## CuFeS2 in I-42d
r²SCAN results
largest atom-resolved magnetic moment: 3.36 μ_B
μ_0M: 0.00 T
lowest energy among non-FM spin configurations, referenced to FM: -392 meV per magnetic atom
lab value: ordered moment = 3.57 μB (chalcopyrite, tetragonal, for Fe, 4.2 K, powder neutron diffraction)

## Ca7PbCu8O16 in P4/mmm, (211) surface
r²SCAN results
E_surf: 1.2 J/m^2

## Al8CO4N4 in P3
r²SCAN results
magnetic moment: 0.0 μB per atom

## MgCa₅Li₈Si₄N₁₂ in P2/m, no. 10, gap: HSE06, wavelength: 589, thickness: 500
r2SCAN with independent particles and HSE06's gap, where absorption reaches 1 per μm results
remark: by direct transitions alone, 0.36 eV above the indirect gap
threshold energy hν for an absorption coefficient of 1 per micron: 4.44 eV

## Zn₄MgO₅ in P2₁, no. 4
r2SCAN+rVV10 results
enthalpy of formation: -1.9 eV per atom

## ZnBaRbIO₆ in F4̄3m, no. 216
DD-r2SCANH with spin-orbit coupling results
lowest direct band-to-band transition energy minus band gap in DD-r2SCANH: 0.00 eV

## CdZnSn2N4 in Pc
HSE06 results
calculated E_g (direct): 1.07 eV
calculated band-gap energy (incl. SOC): 1.07 eV

## RuSnIn₁₄La₁₆O₄₈ in P1̄, no. 2
HSEsol results
calculated band-gap energy (incl. SOC): 2.03 eV
volumetric mass density: 7.39 g cm⁻³
decomposition energy ΔE_d (compound minus competing phases): 13 meV/atom

## CsTlBr4 in P21/c
r2SCAN+rVV10 results
K_0: 12 GPa

## Al₃Ni₄Ge in Im3̄m, no. 229
r²SCAN results
K_0: 179 GPa

## Zn₃B₂O₆ in R3c, no. 161, start: HSE06
G0W0@HSE06 results
lowest direct HSE06+G0W0 bandgap: 6.08 eV
E_g^dir − E_g (HSE06+G0W0): 0.00 eV

## BiSnNd₄ON in Pmn2₁, no. 31
SCAN results
remark: 4f moments left out
magnetic moment: 0.0 μB per atom

## Co₃MnSi₄ in R3, no. 146
r²SCAN results
calculated E_g: 0.0 eV

## TaMgLaCaO₆ in Pc, no. 7
r²SCAN results
magnetic moment: 0.0 μB per atom

## HgMoTa₂ in P4/nmm, no. 129
PBEsol results
magnetic moment: 0.0 μB per atom

## ScCu4P2 in P42/mnm, (211) surface
RPBE results
remark: relaxed again to a volume 11% larger than its try's
DFT (RPBE) adsorption energy for H*: -0.36 eV
RPBE adsorption energy of CH₃: 0.74 eV
RPBE adsorption energy of H relative to that of CH₃: -1.11 eV